| Crystal | Space group | System | Functional | Remark | Result | experiment |
|---|---|---|---|---|---|---|
| In2Al2PSb3 | Pm | Si substituting for Sb (site 1 of 3), 1 in 12 | DFT (PBEsol) | doubtful | substitutional energy 0.59 eV | - |
| LaLuO2Te | I4mm | - | TM | - | V/N 19.9 A^3/atom | - |
| tetragonal Cs2BiCl5 | I4mm, tetragonal | neutral Cs interstitial, 32-atom cell | PBEsol+D3 | - | cell spin magnetic moment 1 μ_B; largest on-site spin moment 0.258 μ_B | - |
| tetragonal LiAlSe2 | I-42d, tetragonal | neutral Al vacancy, 32-atom cell | DFT (r2SCAN) | - | calculated widest DOS gap near the Fermi level E_F 1.477 eV; calculated occupied-unoccupied gap 0.266 eV | undoped LiAlSe2 (Pna21): band gap 3.6 eV (powder, optical band gap) |
| monoclinic Sr4Ca2SSe3Te2 | C2/m, monoclinic | - | SG4 | - | calculated energy band gap 1.59 eV | - |
| rhombohedral CoSi31 | R3, rhombohedral | close pair | DFT (PBEsol) | doubtful: the moment doesn't fit the electron count, so bands are partly filled on this k-mesh | cell spin magnetic moment 1.252 μ_B; largest on-site spin moment 0.946 μ_B | - |
| AlSCl | - | neutral Cl on the S site in a sheet, 36-atom cell | HSEsol | - | calculated widest DOS gap near the Fermi level E_F 3.976 eV; largest on-site spin moment 0.032 μ_B | - |
| V3S2 | I4/mmm | sheet, 1 layer | r2SCAN+D3(BJ) | - | work function 4.37 eV | - |